Simulation summary

BiAs3Te6 [Cm, No. 8] | r²SCAN+rVV10 | average volume per atom: 31.0 Å³/atom
PaUO5 [Pmma, No. 51] | r²SCAN+rVV10 | average volume per atom: 16.0 Å³/atom
AgBiTeI2 [P3m1, No. 156] | r²SCAN+D4 | average volume per atom: 37.3 Å³/atom
RbBi2BrF6 [C2/m, No. 12] | r²SCAN+rVV10 | average volume per atom: 17.8 Å³/atom
NSO3F3 [P1, No. 1] | r²SCAN+D4 | average volume per atom: 13.8 Å³/atom
NbMoCl8 [C2, No. 5] | r²SCAN+rVV10 | average volume per atom: 23.7 Å³/atom
LiTaOsAl [F-43m, No. 216] | PBE | average volume per atom: 14.7 Å³/atom
Cs3Rb3Sc2Cl12 [Ia-3d] | r²SCAN+rVV10 | average volume per atom: 36.9 Å³/atom
Li4Fe5MoO10 [C2, No. 5] | r²SCAN+U | average volume per atom: 9.6 Å³/atom
Sc2CoAl4Si2 [I4/mmm, No. 139] | r²SCAN | average volume per atom: 16.4 Å³/atom
ordered Hg0.5Cd0.5O [C2/m, No. 12] | r²SCAN | average volume per atom: 16.1 Å³/atom [experiment: volume = 15.04 Å³/atom (diffraction)]
NaAgBi2Te4 [Imma, No. 74] | r²SCAN+rVV10 | average volume per atom: 30.4 Å³/atom
In4Hf3O12 [R3, No. 146] | r²SCAN | average volume per atom: 12.2 Å³/atom
CoNiPt2 [P4/mmm, No. 123] | r²SCAN | average volume per atom: 13.3 Å³/atom
SrCa2Br6 [P-31m] | optB88-vdW | average volume per atom: 34.0 Å³/atom
Co3Fe8O16 [P2/m, No. 10] | r²SCAN+U | average volume per atom: 10.8 Å³/atom
Cs2PdF7 [I4/mmm, No. 139] | r²SCAN | average volume per atom: 18.7 Å³/atom
Al2CrTe4 [I4/m, No. 87] | r²SCAN | average volume per atom: 32.0 Å³/atom
Re2B2P [P63/mmc] | PBE | average volume per atom: 11.1 Å³/atom
CeRh3Si2 [Imma] | r²SCAN | average volume per atom: 16.2 Å³/atom
Hf3Ti2Os3 [P63/mcm, No. 193] | r²SCAN | average volume per atom: 17.3 Å³/atom
MnCu4Sn [F-43m, No. 216] | r²SCAN | average volume per atom: 13.8 Å³/atom
CuV2O6 [P4/mmm, No. 123] | r²SCAN | average volume per atom: 26.8 Å³/atom
Rh2GeTe2 [P63/mmc, No. 194] | r²SCAN+rVV10 | average volume per atom: 20.6 Å³/atom